Calculated properties

Within DFT-PBE, B8 Mn1 W1 (P2/m, no. 10) (using the CrMnB₈ cell parameters) is found to have a magnetization M of 0.07 μ_B/atom.

Within DFT-PBEsol, GaAlP2 (Pmn21) is found to have a lattice parameter a of 3.858 Å, a b of 7.715 Å, a unit cell dimension c of 5.453 Å, a density of 3.247 g/cc, a mean NN distance of 2.359 Å and a d_min(Al–first shell) of 2.364 Å.

A sheet of HfTiS2Se2 was studied in HSE03, where its theoretical band gap Eg equals 0.72 eV.

hafnium ditelluride (HfTe₂) (P-3m1, no. 164) was studied in DFT (LDA), where its DOS within ~0.2 eV of EF equals 0.305 states/eV per atom and its ⟨vF⟩ equals 5.529 10⁵ m/s.

magnesium chloride (MgCl₂) (P4₂/mnm, no. 136) ((001) biaxial strain, ε = -1%) was studied in HSE06@PBE, where its theoretical band gap Eg equals 5.99 eV. In experiments on unstrained MgCl2 (R-3m), the band gap is 7.5 eV (estimated from Cl K X-ray emission and absorption spectra).

Within DFT-r2SCAN, GeSiCSn (Pmm2) (at 4 GPa) is found to have a theoretical band gap Eg of 0.00 eV.

Within MACE-MPA-0 (machine-learned potential), Cu4 O3 (I4₁/amd, no. 141) ((001) biaxial strain, ε = +3.6%) is found to have a volume per atom of 12.8 A^3/atom. As measured, unstrained Cu4 O3 (I41/amd) has a volume of 12.09 Å³/atom (diffraction).

ordered W₀.₅Mo₀.₅Se₀.₇₅Te₁.₂₅ (P3m1, no. 156) ((0001) biaxial strain, ε = +0.8%) was studied in rev-vdW-DF2, where its lattice parameter a equals 3.475 Å, its unit cell dimension c equals 27.25 Å, its density equals 8.358 g/cc, its mean NN distance equals 2.664 Å, its d_min(W–first shell) equals 2.726 Å and its distance from tungsten to the furthest atom in its first coordination sphere equals 2.728 Å.

Within PBEsol0, B3N2P (Imm2) is found to have a theoretical lowest direct band-gap energy E_dir of 2.291 eV.

Al4 Co2 Cu1 Pt1 (P1, no. 1) (+0.8% [001] uniaxial strain) was studied in DFT-r2SCAN, where its distance from platinum to the furthest atom in its first coordination sphere equals 3.013 Å and its mean ε_trans equals -0.237 %.

AgAsO2 (P4mm) was studied in PBE+D3(BJ), where its volume per atom equals 13.1 A^3/atom.

C5 Ti3 W3 (Cm, no. 8) ((001) biaxial strain, ε = +0.8%) was studied in DFT-PBEsol, where its DOS within ~0.4 eV of EF equals 0.363 states/eV per atom, its strain energy per atom equals 2.243 meV per atom and its mean in-plane stress σ∥ (positive = tensile) equals 4.090 GPa.

Cd1 Cu2 Se4 Si1 (I-4, no. 82) ((001) biaxial strain, ε = +2.4%) was studied in PET-OMAD-S (machine-learned potential), where its volume per atom equals 22.3 A^3/atom.

WMoS2Se2 (P3m1) (+1% biaxial strain in the (0001) plane) was studied in GLLB-SC, where its harmonic mean of the directional hole effective masses equals 0.725 m0.

germanium nitride (Ge₃N₄) (I-43d, no. 220) was studied in DFT-PBEsol, where its lattice parameter a equals 6.837 Å, its density equals 5.692 g/cc and its mean NN distance equals 1.858 Å. In the lab, Ge3N4 (phase not stated) shows a density of 5.25 g/cm³ (300 K).

Within DFT-PBE, cubic perovskite lead titanate (Pmmm initial structure) is found to have a volume per atom of 12.6 A^3/atom. As measured, PbTiO3 (P4mm) has a volume of 12.62 Å³/atom (298 K, diffraction).

Within DFT-PBE, O6 Pb2 Ta1 Ti1 (Pmm2, no. 25) (at a pressure of 1.5 GPa) is found to have a DOS within ~0.2 eV of EF of 0.304 states/eV per atom, a spin polarisation in the vicinity of the Fermi level of 23.62 % and a largest atomic spin magnetic moment of 0.399 Bohr magnetons.

Al1 Cu3 (Pmm2, no. 25) was studied in WC (remark: doubtful), where its ⟨vF⟩ equals 9.211 10⁵ m/s.

purple plague (AuAl2) (Fm-3m) was studied in DFT-PBEsol, where its volume per atom equals 18.1 A^3/atom. Experiment gives it a volume of 18.00 Å³/atom (diffraction).

Within DFT-PBEsol, Al2PAs (P-4m2) (on the lattice of Ga2PAs) is found to have a mean NN distance of 2.388 Å and an average distance from the Al site to its 4 nearest neighbors of 2.402 Å.

Within PET-OMat-S+D3(BJ) (machine-learned potential), trigonal Te (P3121) (-2.4% biaxial strain in the (0001) plane) is found to have a lowest zone-center optical phonon frequency (negative if imaginary) of 75.29 cm⁻¹.

Within DFT-PBE, O2 Pt1 Rb3 (P4₂/mnm, no. 136) is found to have a lattice parameter a of 6.505 Å, a unit cell dimension c of 7.505 Å, a density of 5.055 g/cc and a mean NN distance of 2.412 Å.

Hg1 Se1 Sn2 Te2 (P-3m1, no. 164) was studied in PET-OMAD-S (machine-learned potential) (remark: without LO-TO splitting), where its highest optical phonon frequency at Γ equals 125 cm⁻¹.

ordered Sc₀.₅In₀.₅N (R-3m, no. 166) was studied in DFT-r2SCAN, where its low-frequency dielectric constant equals 40.2.

Within DFT-PBEsol, cubic potassium antimonide (Fm-3m, no. 225) is found to have an incompressibility of 14 GPa.

Within PET-OMAD-S (machine-learned potential), thenardite (sodium sulfate) ((001) biaxial strain, ε = +1.5%) is found to have a volume per atom of 13.1 A^3/atom. As measured, unstrained Na2SO4 (Fddd) has a volume of 12.67 Å³/atom (diffraction).

Pb6 S5 Se1 (C2/m, no. 12) ((001) biaxial strain, ε = +1.5%) was studied in DFT-r2SCAN, where its distance from lead to the furthest atom in its first coordination sphere equals 3.087 Å and its strain perpendicular to the (001) plane equals -1.295 %.

CoNiGeSi (P21) (-1% biaxial strain in the (010) plane) was studied in DFT-PBE, where its lattice parameter a equals 4.530 Å, its b equals 4.602 Å, its unit cell dimension c equals 4.539 Å, its density equals 7.664 g/cc, its mean NN distance equals 2.364 Å and its d_min(Si–first shell) equals 2.346 Å.

Within LAK, Co1 Pt7 Si8 (Pm, no. 6) is found to have a DOS within ~0.4 eV of EF of 0.241 states/eV per atom.

Within DFT-r2SCAN, Au9 Hg1 Sn2 (C2, no. 5) (+3% equibiaxial strain in (001), other strain components zero) is found to have a mean NN distance of 2.888 Å, a d_min(Sn–first shell) of 2.870 Å and a distance from tin to the furthest atom in its first coordination sphere of 3.467 Å.

Ge1 Ni1 Pt5 Si5 (Pm, no. 6) was studied in DFT-r2SCAN, where its theoretical band gap Eg equals 0.00 eV.

Within DFT-HSE06, Mn1 Te2 Zr6 (P-62m, no. 189) ((10-10) biaxial strain, ε = +3%) is found to have a theoretical band gap Eg of 0.00 eV.